First-principles data

Q: What does vdW-DF2 give for K2Mg(CO3)2 (potassium magnesium carbonate) in R-3m, rhombohedral?
A: The a is 5.231 Å and the lattice parameter c is 17.566 Å.
Experiment gives it a = 5.155, c = 17.31 Å (298 K, synchrotron powder XRD).

Q: What does MS2 give for skutterudite rhodium triarsenide?
A: The a is 8.437 Å.
Experimentally, RhAs3 (Im-3) has a = 8.451 Å (skutterudite, 298 K).

Task: estimate the HSE06 hybrid DFT result for rock-salt CrN in Fm-3m.
Answer: a 4.141 Å
In experiments on it, a = 4.14 Å (fcc metal lattice, 298 K).

Task: estimate the optB86b-vdW result for rock-salt LaS in Fm-3m.
Answer: a 5.845 Å
Measurements on LaS (Fm-3m) find a = 5.854 Å.

Q: What does rVV10 give for η-AuSn4 in Ccce, orthorhombic?
A: The a is 6.649 Å, the cell length b is 12.219 Å and the lattice parameter c is 6.706 Å.
In experiments on it, a = 6.516 Å (298 K, Bond X-ray diffractometry, on the paper's own axes).

Task: estimate the vdW-DF2 result for Fe2BP3O12 in P63/m.
Answer: a 8.173 Å and lattice parameter c 7.597 Å
In the lab, it shows a = 8.031, c = 7.409 Å (hexagonal).

Q: What does revTPSS give for ThS (thorium monosulfide) in Fm-3m, cubic?
A: The a is 5.696 Å.
Experiment gives it a = 5.682 Å (face-centred cubic).

Task: estimate the DFT-LDA result for BaCuB2O5 in C2.
Answer: a 6.361 Å, cell length b 9.006 Å, lattice parameter c 3.924 Å and unit-cell angle β 96.60 °
Experimentally, it has a = 6.485, b = 9.165, c = 3.971 Å (on the paper's own axes).

Q: What does revPBE give for wurtzite CdS in P63mc?
A: The a is 4.239 Å and the lattice parameter c is 6.893 Å.
In the lab, CdS (P63mc) shows a = 4.136, c = 6.714 Å.

Q: What does DFT-LDA give for PbBiO2Cl in Cmcm, orthorhombic?
A: The a is 5.548 Å, the cell length b is 12.040 Å and the lattice parameter c is 5.508 Å.
As measured, it has a = 5.627, b = 12.425, c = 5.575 Å (diffraction, on the paper's own axes).

Task: estimate the HSE06+D3 result for Hf5Sn3 in P6_3/mcm, hexagonal.
Answer: a 8.295 Å and lattice parameter c 5.617 Å
In experiments on Hf5Sn3 (P63/mcm), a = 8.376, c = 5.737 Å (diffraction).

Task: estimate the rev-vdW-DF2 result for NaVSi2O6 in C2/c, monoclinic.
Answer: a 9.749 Å, cell length b 8.739 Å, lattice parameter c 5.273 Å and unit-cell angle β 106.81 °
Experiment gives it a = 9.634, b = 8.741, c = 5.296 Å (on the paper's own axes).

Q: What does BLYP give for PbB4O7 in Pmn21?
A: The a is 11.076 Å, the cell length b is 4.542 Å and the lattice parameter c is 4.333 Å.
Measurements on PbB4O7 (Pmn21) find a = 10.86, b = 4.463, c = 4.251 Å (293 K, diffraction, on the paper's own axes).

Task: estimate the HSE06 hybrid DFT result for bismuthinite (bismuth sulfide) in Pnma, orthorhombic.
Answer: a 11.729 Å, cell length b 3.978 Å and lattice parameter c 11.175 Å
Experimentally, it has a = 11.345, b = 3.994, c = 11.193 Å (diffraction, on the paper's own axes).

Task: estimate the revPBE result for orthorhombic zinc monoarsenide.
Answer: a 5.792 Å, cell length b 7.389 Å and lattice parameter c 7.707 Å
Experimentally, it has a = 5.677, b = 7.28, c = 7.559 Å (X-ray diffraction, on the paper's own axes).

Task: estimate the HSE06 hybrid DFT result for LiBaB9O15 in R-3c, rhombohedral.
Answer: a 11.051 Å and lattice parameter c 17.084 Å
As measured, it has a = 10.982, c = 17.067 Å (diffraction).

Task: estimate the PBE+D3 result for Yb (ytterbium) in Fm-3m, cubic.
Answer: a 5.091 Å
As measured, it has a = 5.46 Å (fcc, 298 K).

Q: What does DFT (PBEsol) give for L12 scandium trialuminide?
A: The a is 4.072 Å.
In the lab, it shows a = 4.104 Å (cubic).

Task: estimate the BLYP result for Ba6BiB3S12 in P2_1/c, monoclinic (remark: it relaxed far from the starting structure).
Answer: a 13.431 Å, cell length b 21.710 Å, lattice parameter c 8.853 Å and unit-cell angle β 102.70 °

Task: estimate the rVV10 result for rock-salt strontium oxide.
Answer: a 5.197 Å
Measurements on SrO (Fm-3m) find a = 5.16 Å (powder, X-ray diffraction).

Q: What does revTPSS give for Co2B (dicobalt boride) in I4/mcm, tetragonal?
A: The a is 4.898 Å and the lattice parameter c is 4.216 Å.
Measurements on it find a = 5.015, c = 4.22 Å (tetragonal).

Task: estimate the r2SCANh result for Mn3Si in Fm-3m.
Answer: a 6.066 Å
Measurements on it find a = 5.722 Å (BiF3 type, superstructure cell).

Task: estimate the r2SCAN+D3 result for spinel MnCr2S4 in Fd-3m (remark: D3 may have made this false).
Answer: a 10.041 Å
Experiment gives it a = 10.055 Å (cubic).

Q: What does DFT (PBEsol) give for MgCr2O4 in Fd-3m?
A: The a is 8.291 Å.
Experiment gives it a = 8.335 Å (cubic spinel, 300 K, synchrotron X-ray powder diffraction).